Calculations on rhombohedral Zn<sub>7</sub>Se<sub>2</sub>Te<sub>5</sub> in No. 160 (-1.6% biaxial strain parallel to (0001)) with PBE yield an electron band mass of 0.09 mₑ.
With CHGNet 0.3.0 (machine-learned potential), we obtain for orthorhombic ordered AgCoAl<sub>0.5</sub>Ga<sub>0.5</sub>O<sub>3</sub> in No. 25 (+1.2% biaxial strain parallel to (001)) (remark: not the ground state; doubtful: it relaxed to a cell whose proportions differ from the given one's by over 8%) an elastic strain energy of 1.960 meV per atom and a mean biaxial stress (tension positive) of 2.041 GPa.
Calculations on tetragonal Hf<sub>2</sub>CN in No. 123 (+3% biaxial strain parallel to (100)) with PBE (remark: doubtful) yield an elastic strain energy of 35.96 meV per atom.
With MACE-MPA-0 (machine-learned potential), we obtain for monoclinic PdPt<sub>2</sub>IrSi<sub>4</sub> in No. 6 (+3% uniaxial strain parallel to [001]) an atomic volume of 15.0 Å3/atom.
With HSE06@PBE, we obtain for TaNbO5 in Cm (-0.75% biaxial strain in the (001) plane) a calculated minimum direct energy gap of 4.885 eV.
With MACE-MPA-0 (machine-learned potential), we obtain for AlNb<sub>2</sub>C MAX phase in No. 194 (-3% biaxial strain parallel to (11-20)) an elastic strain energy of 23.39 meV per atom and a mean biaxial stress (tension positive) of -8.794 GPa.
Calculations on 2H-WSe2 in P63/mmc with GFN1-xTB (tight binding) yield an electron band mass of 0.56 mₑ.
Calculations on trigonal SnCu<sub>3</sub> in No. 164 (at 2 gigapascals) with LDA yield a unit cell dimension a of 2.944 angstrom, a c of 7.626 angstrom, a density of 8.976 g/cm³, an average nearest-neighbor distance of 2.486 angstrom and a mean distance d<sub>avg</sub> of the 12 nearest atoms from the Sn site of 2.822 angstrom. When SnCu3 (phase not stated) at ambient pressure is measured, the density is 8.9 g/cm³ (298 K).
Calculations on rhombohedral ordered Cd<sub>0.625</sub>Mg<sub>0.375</sub>S<sub>0.875</sub>Se<sub>0.125</sub> in No. 160 with PBEsol yield a calculated E<sub>gap</sub> of 1.21 eV.
With PBE, we obtain for beta-Li3PO4 in Pmn21 a unit cell dimension a of 6.148 angstrom, a unit-cell edge length b of 5.275 angstrom, a c of 4.898 angstrom, a density of 2.421 g/cm³, an average nearest-neighbor distance of 1.704 angstrom and a smallest first-neighbour distance of lithium of 1.933 angstrom. Experiment gives it a = 6.115, b = 5.239, c = 4.855 Å (diffraction, on the paper's own axes) and a density of 2.46 g/cm³ (lithiophosphate, measured specific gravity).
With PBE+D3(BJ), we obtain for trigonal ordered HfS<sub>1.5</sub>Se<sub>0.5</sub> in No. 156 an atomic volume of 22.5 Å3/atom.
With PBE, we obtain for hexagonal CoRh<sub>6</sub>Mn in No. 187 (-1.2% uniaxial strain parallel to [1-100]) a strain averaged over the two transverse directions of 0.325 %.
With PBE, we obtain for AuInO2 in P4mm (remark: doubtful: it includes the strain energy of another functional's geometry) a formation energy per atom of -0.31 eV per atom.
With PBEsol, we obtain for monoclinic SnSi<sub>2</sub>O<sub>6</sub> in No. 5 (-0.75% biaxial strain parallel to (001)) an elastic strain energy of 0.440 meV per atom and a mean biaxial stress (tension positive) of -0.447 GPa.
Calculations on Ga<sub>2</sub>CdO<sub>4</sub> spinel with PBE yield a unit cell dimension a of 8.737 angstrom, a density of 6.291 g/cm³, an average nearest-neighbor distance of 2.057 angstrom, a smallest first-neighbour distance of gallium of 2.040 angstrom and a d<sub>max</sub> from Ga to its first coordination shell of 2.040 angstrom. As measured, it has a = 8.57 Å (spinel) and a density of 6.62 g/cm³ (spinel, X-ray density).
With PBE+D3(BJ), we obtain for Cu2SnGeO6 in R3 (at 4 GPa) a DOS at the Fermi level of 0.549 states/eV per atom, a DOS spin polarization near E<sub>F</sub> of -100 % and a maximum local spin moment of 0.649 Bohr magnetons.
With PET-MAD-S 1.6 (machine-learned potential), we obtain for orthorhombic Ta<sub>3</sub>Ge<sub>4</sub>Si<sub>2</sub> in No. 21 (-1% uniaxial strain parallel to [001]) an atomic volume of 15.3 Å3/atom.
With PBEsol, we obtain for tetragonal Hg<sub>2</sub>Pt in No. 123 (+3% uniaxial strain parallel to [110]) an atomic volume of 22.0 Å3/atom. Experiment gives unstrained Hg2Pt (P4/mmm) a volume of 21.33 Å³/atom (diffraction).
Calculations on hexagonal Cu<sub>3</sub>Fe<sub>9</sub>C<sub>5</sub> in No. 189 with PBE yield a formation energy per atom of 0.25 eV per atom.
With SevenNet-l3i5 (machine-learned potential), we obtain for monoclinic Nb<sub>2</sub>ScLaO<sub>8</sub> in No. 5 a lowest optical-branch frequency at the BZ center (negative for an imaginary mode) of 91.09 cm-1.
Calculations on ZrO2 in Pbca with HSEsol yield a calculated E<sub>gap</sub> of 5.32 eV. Experiment gives ZrO2 (P21/c) a band gap of 5.5 eV.
Calculations on a sheet of TiSnTaS6 (+2.4% biaxial strain in its plane) with PBEsol (remark: doubtful) yield a work function Φ of 5.82 eV.
With MACE-MPA-0 (machine-learned potential), we obtain for CdHgZnS3 in P3m1 an atomic volume of 24.5 Å3/atom.
With PBE0, we obtain for Ga3ScO6 in R3 (on the lattice of Ga3AlO6) a calculated E<sub>gap</sub> of 6.37 eV.
Calculations on monoclinic NbLaBa<sub>2</sub>O<sub>6</sub> in No. 12 (under biaxial strain of -3.6% in the (001) plane, other dimensions fixed) with PW91 yield an electron band mass of 0.77 mₑ.
With PBE, we obtain for monoclinic ordered PtGe<sub>0.5</sub>Si<sub>0.5</sub> in No. 11 (-1.5% biaxial strain parallel to (010)) a calculated E<sub>gap</sub> of 0.00 eV.
With MACE-MPA-0 (machine-learned potential), we obtain for BaSrCrBiSe6 in F-43m an atomic volume of 29.3 Å3/atom.
With PET-OMAD-S (machine-learned potential), we obtain for monoclinic ordered InTe<sub>0.5</sub>Se<sub>0.25</sub>S<sub>0.25</sub> in No. 8 (remark: without LO-TO splitting) a highest phonon wavenumber at q = 0 (without LO–TO splitting) of 284 cm-1.
With PBE, we obtain for layered perovskite RuSr<sub>2</sub>O<sub>4</sub> in No. 139 an atomic volume of 13.9 Å3/atom. In experiments on it, the volume is 13.60 Å³/atom (diffraction).
With PBEsol, we obtain for orthorhombic TiCaAsBr in No. 25 a density of states within about 0.2 eV of the Fermi energy of 0.893 states/eV per atom, an average v<sub>F</sub> of 2.644 10⁵ m/s, a DOS spin polarization near E<sub>F</sub> of 71.18 % and a maximum local spin moment of 1.336 Bohr magnetons.
With GFN1-xTB (tight binding), we obtain for hexagonal W<sub>3</sub>NbS<sub>8</sub> in No. 187 an atomic volume of 16.9 Å3/atom.
Calculations on rhombohedral MgSc<sub>2</sub>O<sub>4</sub> in No. 160 (at 2.5 gigapascals) with PBEsol (remark: without LO-TO splitting) yield a highest phonon wavenumber at q = 0 (without LO–TO splitting) of 666 cm-1.